Simulation summary

Crystal	Symmetry	Case	expt.	Method	Remark	Result
BaSb2	Cmmm	-	-	DFT (PBE)	-	density 5.684 g/cm³; mean distance to the nearest neighbour 3.207 Å; lattice constant a 5.006 Å; lattice constant b 9.310 Å; lattice constant c 4.774 Å; shortest distance from Ba to another atom 3.757 Å
hexagonal TaNbC2	P-6m2, #187	P-6m2-type order, 62% pairs of dissimilar atoms	-	rev-vdW-DF2	doubtful: it includes the strain energy of another functional's geometry	energy relative to the P-6m2 order with 25% unlike pairs 0.279 meV/atom
orthorhombic TiPd	Pmma, #51	at 9 GPa	-	DFT (PBE)	-	density of states within about 0.4 eV of the Fermi level 1.150 states/eV per atom
WMoN2	P63/mmc	-	-	DFT (PBE)	-	bulk modulus 367 GPa
rhombohedral BiSbS3	R3m, #160	-1.5% [1-100] uniaxial strain	-	PBE+D3(BJ)	-	energy relative to the unstrained cell 1.353 meV/atom; uniaxial stress, positive in tension -1.111 GPa
wurtzite HgTe	P63mc, #186	constrained to the CdTe lattice	unstrained HgTe (F-43m): Poisson's ratio = 0.344 (isotropic average of measured elastic constants), longitudinal speed of sound = 2.76 km/s (298 K), Debye temperature = 147 K	PET-OMAD-S (machine-learned potential)	-	elastic constant C44 9.18 GPa; Poisson's ratio (Hill average) 0.384; longitudinal speed of sound in a polycrystal 2.632 km/s; transverse speed of sound in a polycrystal 1.141 km/s; elastic Debye temperature 118.2 K
h-BN	P63/mmc, #194	-	BN (hexagonal (layered), P63/mmc): smallest direct gap = 6.42 eV (film, 300 K, photocurrent excitation spectroscopy)	r²SCAN+rVV10	-	calculated smallest direct gap 4.148 eV
zinc blende GeC	-	+3% biaxial strain parallel to (001), zero out-of-plane strain	-	GFN1-xTB (tight binding)	-	mean electron mass 0.29 electron masses
orthorhombic SnSiO4	Imm2, #44	at 7.5 GPa	-	DFT (PBE)	-	volume 17.2 Å³ per atom
orthorhombic Ag5CuSn2	Pmm2, #25	-	-	DFT (PBE)	-	volume 18.8 Å³ per atom
trigonal La5AlO9	P3m1, #156	-	-	DFT (PBE)	-	volume 15.5 Å³ per atom
monoclinic LiMn2N2F2	Cm, #8	+1% biaxial strain parallel to (001), zero out-of-plane strain	-	PBE+U	not the ground state	largest spin moment on one atom 4.099 μB
monoclinic ZnCdSn4O6	Cm, #8	+1.5% equibiaxial strain in (010)	-	DFT (PBE)	-	volume 18.4 Å³ per atom
FeNi	Pm-3m	-	-	DFT (PBE)	without LO-TO splitting	top optical phonon 203 cm⁻¹
monoclinic La3AlO6	Pm, #6	-	-	DFT (r2SCAN)	-	energy of formation -3.57 eV per atom
tetragonal La7Co4Ni12	I-42m, #121	-	-	DFT (PBE)	-	volume 16.8 Å³ per atom